{"formula": "tetragonal Bi2OS2", "sg": "P4/nmm, No. 129", "case": "-1.5% isotropic strain within the (001) plane", "xc": "PET-MAD-S 1.6+D3(BJ) (machine-learned potential)", "volume per atom [Å^3/atom]": 21.3}
{"formula": "trigonal ZrMo2S8 (zirconium molybdenum sulfide)", "sg": "P-3m1, No. 164", "xc": "r²SCAN+D3(BJ)", "volume per atom [Å^3/atom]": 25.2}
{"formula": "trigonal LaNiO6Cl", "sg": "P312, No. 149", "xc": "BLYP", "remark": "not the ground state; doubtful", "volume per atom [Å^3/atom]": 13.4}
{"formula": "orthorhombic Pb3SnS4 (lead tin sulfide)", "sg": "Cmmm, No. 65", "case": "under 1.5 GPa pressure", "xc": "DFT-LDA", "volume per atom [Å^3/atom]": 23.6}
{"formula": "orthorhombic intermetallic NiCu3Al8", "sg": "C222, No. 21", "case": "under 12 GPa pressure", "xc": "WC", "volume per atom [Å^3/atom]": 13.2}
{"formula": "Pd3Ni5", "sg": "P4/mmm", "xc": "EAM (force field)", "volume per atom [Å^3/atom]": 12.6}
{"formula": "tetragonal I", "sg": "I4/mmm, No. 139", "xc": "r²SCAN+rVV10", "volume per atom [Å^3/atom]": 38.3, "expt.": "I (Cmce): volume 41.15 Å³/atom (100 K, diffraction)"}
{"formula": "orthorhombic SeOF2", "sg": "Pca21, No. 29", "xc": "HSE06+D3", "volume per atom [Å^3/atom]": 16.5, "expt.": "volume 16.44 Å³/atom (diffraction)"}
{"formula": "double perovskite Sr2AlTaO6", "sg": "Fm-3m, No. 225", "case": "+1.5% isotropic strain within the (110) plane", "xc": "PET-OMAD-S (machine-learned potential)", "volume per atom [Å^3/atom]": 12.0}
{"formula": "hexagonal intermetallic YRu3Ni2", "sg": "P6/mmm, No. 191", "xc": "PET-OMat-S (machine-learned potential)", "volume per atom [Å^3/atom]": 15.6}
{"formula": "stannite-type Cu2CdSnS4", "case": "-1% [110] uniaxial strain", "xc": "PET-OMat-S (machine-learned potential)", "volume per atom [Å^3/atom]": 21.6}
{"formula": "triclinic intermetallic La2Y3PdPt", "sg": "P-1, No. 2", "case": "+1.5% isotropic strain within the (001) plane", "xc": "PET-OMat-S (machine-learned potential)", "volume per atom [Å^3/atom]": 29.0}
{"formula": "tetragonal intermetallic WMo5Al2", "sg": "P-4m2, No. 115", "xc": "EAM (force field)", "volume per atom [Å^3/atom]": 16.5}
{"formula": "IrMoO5", "sg": "Amm2", "case": "at 8 GPa", "xc": "PET-OMat-S (machine-learned potential)", "volume per atom [Å^3/atom]": 12.9}
{"formula": "MnSn2", "sg": "I4/mmm", "xc": "PET-OMat-S (machine-learned potential)", "remark": "not the ground state", "volume per atom [Å^3/atom]": 22.4, "expt.": "MnSn2 (I4/mcm): volume 19.94 Å³/atom (157 K, diffraction)"}
{"formula": "L12 TiIr3", "case": "under 8 GPa pressure", "xc": "TPSS", "volume per atom [Å^3/atom]": 14.0, "expt.": "TiIr3 (Pm-3m) at ambient pressure: volume 14.36 Å³/atom (diffraction)"}
{"formula": "Ca2GaTe4", "sg": "P21/m", "xc": "PET-OMAD-S (machine-learned potential)", "volume per atom [Å^3/atom]": 29.5}
{"formula": "CBrAs", "sg": "R3m", "case": "-0.5% biaxial strain in the (0001) plane", "xc": "r²SCAN+D3(BJ)", "volume per atom [Å^3/atom]": 29.5}
{"formula": "hexagonal Sc2HfO (scandium hafnium oxide)", "sg": "P63/mmc, No. 194", "xc": "r²SCAN", "volume per atom [Å^3/atom]": 17.2}
{"formula": "4Hb-TaS2", "xc": "rev-vdW-DF2", "volume per atom [Å^3/atom]": 19.0, "expt.": "TaS2 (Fmm2): volume 35.06 Å³/atom (diffraction)"}
{"formula": "BaCuZn3", "sg": "Pm-3m", "xc": "HSE", "volume per atom [Å^3/atom]": 22.7}
{"formula": "SrB2O4", "sg": "Cccm", "xc": "r²SCAN", "volume per atom [Å^3/atom]": 10.8, "expt.": "SrB2O4 (Pbcn): volume 12.26 Å³/atom (293 K, diffraction)"}
{"formula": "BaSr2RuSb2O6", "sg": "P3m1", "xc": "PET-MAD-S 1.6 (machine-learned potential)", "volume per atom [Å^3/atom]": 16.1}
{"formula": "orthorhombic Cu2ZnGaTe4 (copper zinc gallium telluride)", "sg": "Aem2, No. 39", "xc": "GGA-PBEsol", "volume per atom [Å^3/atom]": 26.3}